{"compound": "monoclinic CrBiMoSb3", "space_group": "Pm", "method": "MACE-MPA-0 (machine-learned potential)", "average volume per atom [Å^3/atom]": 24.1}
{"compound": "hexagonal Ni8SiGe3", "space_group": "P-6m2", "method": "r2SCAN", "remark": "doubtful: it includes the strain energy of another functional's geometry", "ΔEf [eV atom⁻¹]": -0.30}
{"compound": "LaCo3As3", "space_group": "P63/mmc", "method": "PBE", "magnetic moment [μB/atom]": 0.00}
{"compound": "monoclinic La2ScAlO6", "space_group": "Pm", "method": "PBEsol", "avg. NN distance at the Al site (5 neighbors) [angstrom]": 1.894}
{"compound": "tetragonal Si2GeSn", "space_group": "P-4m2", "system": "+2% equibiaxial strain in (001), other strain components zero", "method": "PBEsol", "remark": "doubtful: the gap is so narrow that the bands may be crossed or inverted", "calculated smallest direct gap [eV]": 0.069}
{"compound": "orthorhombic MgCd2SnO4", "space_group": "Amm2", "system": "+2% strain along [010], no Poisson relaxation", "method": "PBE+D3(BJ)", "me* [m_e]": 0.39}
{"compound": "tetragonal La2TiRuO6", "space_group": "P4/mmm", "method": "PBEsol", "remark": "doubtful: it includes the strain energy of another functional's geometry", "ΔEf [eV atom⁻¹]": -2.68}
{"compound": "monoclinic GaAl2N3", "space_group": "Cm", "system": "(010)-plane biaxial strain: +1.5%", "observed": "GaAl2N3 (alloy, P63mc): band gap = 4.87 eV (film, optical transmittance and reflectance)", "method": "GLLB-SC", "calculated smallest direct gap [eV]": 4.975}